Simulation summary

With r2SCAN, we obtain for substitutional Te on the Se site in Mg4P2Se [No. 123] (1 in 4) a density of states within about 0.4 eV of the Fermi level of 0.368 states/eV per atom. With LDA, we obtain for Al4TeSe2S [No. 156] a theoretical widest gap near the Fermi level of 0.506 eV and a theoretical gap between filled and empty levels of 0.506 eV. Calculations on the (1 0 0) surface of HgCd2Te3 [No. 119] (4.7 Å film) with PBE yield an ionization energy of 5.30 eV. Calculations on MoSi2-type PdZr2 with r2SCAN yield a density of states within about 0.2 eV of the Fermi level of 0.603 states/eV per atom and a mean Fermi velocity of 4.724 10⁵ m/s. Calculations on a sheet of BiSb3S3Te3 with PBEsol+D3 (remark: doubtful) yield an electron affinity of 4.32 eV. With PBEsol, we obtain for Ru3LaSiSb [No. 187] a lattice constant a of 5.745 Å, a lattice constant c of 3.796 Å, a density of 9.058 g/cm³, a mean distance to the nearest neighbour of 2.621 Å and a shortest distance between two atoms of 2.454 Å. With rigid-ion Morse (force field), we obtain for Sn3SrBa2O9 [No. 164] a transverse speed of sound in a polycrystal of 3.651 km/s and an elastic Debye temperature of 502.6 K. With HSE06@PBE, we obtain for GaBP2 [No. 160] a theoretical smallest direct gap of 2.167 eV. With PBE0@PBE, we obtain for substitutional Li on the Na site in Zn2Na2S3 [No. 14] (1 in 8) a theoretical widest gap near the Fermi level of 4.024 eV and a theoretical gap between filled and empty levels of 4.024 eV. In the lab, undoped Zn2Na2S3 (C2/c) shows a band gap of 3.6 eV (powder, diffuse reflectance). With PBE, we obtain for the (0001) surface of hexagonal GeO2 (5.7 Å film) a theoretical band gap of 2.17 eV. Measurements on bulk GeO2 (hexagonal, quartz type, P3121) find a band gap of 6.6 eV. Calculations on a sheet of MoSSe [P63mc] (2 layers) with PBE+D3(BJ) yield a cleavage energy of 0.61 J/m2. With PBE, we obtain for Zr7Sr2O16 [No. 148] a theoretical widest gap near the Fermi level of 4.096 eV and a theoretical gap between filled and empty levels of 4.096 eV. Calculations on a sheet of Ge2BiSb3Te8 [Pm] (1 layer) with LDA (remark: doubtful) yield an ionization energy of 5.14 eV. Calculations on a sheet of In3GaTeSe3 [Cm] (1 layer) with HSE06@PBE (remark: doubtful) yield an ionization energy of 6.35 eV. With PBEsol, we obtain for Li4BrCl3 [Pm-3m] a highest zone-centre vibration of the computed cell of 303.2 cm⁻¹ and an energy of mixing from LiCl and LiBr in the Fm-3m structure of 12.27 meV/atom. With PBE, we obtain for Cd3Zn2MgO6 [No. 156] (remark: doubtful: the gap is so narrow that the bands may be inverted) a mean electron effective mass of 0.08 m_e.